First-principles data

[rev-vdW-DF2] TiSe2 (titanium(IV) selenide) (P63/mmc): volume per atom = 22.0 A^3/atom; vs observed: TiSe2 (P-3m1): volume = 21.60 Å³/atom (diffraction)
[Stillinger-Weber (force field)] Hg3ZnS2Te2 (P3m1), -2.4% biaxial strain in the (0001) plane: volume per atom = 27.0 A^3/atom
[PET-OMat-S (machine-learned potential)] Nb2WRu4Co (C2/m): volume per atom = 14.8 A^3/atom
[PBEsol] ordered Cd0.25Hg0.75Te (Amm2): volume per atom = 34.4 A^3/atom
[rVV10] C8H7ClO2Ru (P-1): volume per atom = 11.5 A^3/atom
[LAK] Zn2Si (Fm-3m): volume per atom = 17.3 A^3/atom
[r2SCAN] Ti4Ru2NiAl9 (P4mm), under uniaxial strain of +3% in the [001] direction: volume per atom = 14.9 A^3/atom
[r²SCAN+D3(BJ)] C5H7I2N5 (Pnma): volume per atom = 13.3 A^3/atom
[LDA] NbRu2In (Fm-3m): volume per atom = 15.3 A^3/atom
[rVV10] C17H15NO4 (P1), P = 3 GPa: volume per atom = 8.2 A^3/atom; vs observed: C17H15NO4 (P1) at ambient pressure: volume = 10.02 Å³/atom (293 K, diffraction)
[SevenNet-l3i5 (machine-learned potential)] AlVTa2O8 (I-4): volume per atom = 10.2 A^3/atom
[PBEsol] Ir (iridium), (110) plane strained biaxially by +1.5%: volume per atom = 14.4 A^3/atom; vs observed: unstrained Ir (Fm-3m): volume = 14.15 Å³/atom (diffraction)
[rev-vdW-DF2] LuFeNO (P4/mmm), parallel spins: volume per atom = 11.6 A^3/atom
[r2SCAN] Cu2Ga2STe3 (Pc), P1 order with 42% unlike pairs: volume per atom = 24.9 A^3/atom
[optB88-vdW] Cu5AgP (P4/mmm): volume per atom = 13.7 A^3/atom
[PBEsol] ScAl6BN8 (P3m1): volume per atom = 10.4 A^3/atom
[PET-OMat-S (machine-learned potential)] CoAu3 (Pm-3m) (remark: not the ground state): volume per atom = 16.5 A^3/atom
[BEEF-vdW] ordered In0.5Al0.5P0.5Sb0.5 (P3m1): volume per atom = 28.6 A^3/atom
[PBEsol] CsSe3 (P-1): volume per atom = 33.8 A^3/atom
[r2SCAN] Nb2Mo2AgCu3 (P4mm): volume per atom = 15.2 A^3/atom
[MACE-MPA-0+D3(BJ) (machine-learned potential)] YWN3 (C2/c), at 2.5 GPa: volume per atom = 14.4 A^3/atom
[r2SCAN] Ti2RuRhCo2Al2 (P-4m2): volume per atom = 13.1 A^3/atom
[LDA] Pb2CdCl6 (P-31m): volume per atom = 26.0 A^3/atom
[PBEsol] Y2Cu2In (P4/mbm), under uniaxial strain of +0.8% in the [110] direction: volume per atom = 20.5 A^3/atom
[rVV10] N (elemental nitrogen) (P42/mnm), P = 1 GPa (remark: doubtful: two programs disagree under rVV10): volume per atom = 17.0 A^3/atom
[HSE06] Sc2Zn3Si (Fmmm): volume per atom = 17.1 A^3/atom
[PET-OMat-S (machine-learned potential)] Na2CeN2 (P-3m1): volume per atom = 15.9 A^3/atom
[PET-OMat-S (machine-learned potential)] Ge3Si2C (Cm), (001) plane strained biaxially by +1%: volume per atom = 18.2 A^3/atom
[MACE-MPA-0 (machine-learned potential)] Ba3Sr2CaPd3Ag3 (C2), (100) plane strained biaxially by +1%: volume per atom = 31.9 A^3/atom
[LDA+U] Sr2Cu2ZnO2S2 (I4/mmm): volume per atom = 14.4 A^3/atom
[MACE-MPA-0 (machine-learned potential)] Ca2ZrPdO6 (Fm-3m): volume per atom = 13.0 A^3/atom
[r2SCAN] ordered Hg0.8Zn0.2Se0.2Te0.8 (R3m), under uniaxial strain of -0.5% in the [0001] direction: volume per atom = 32.9 A^3/atom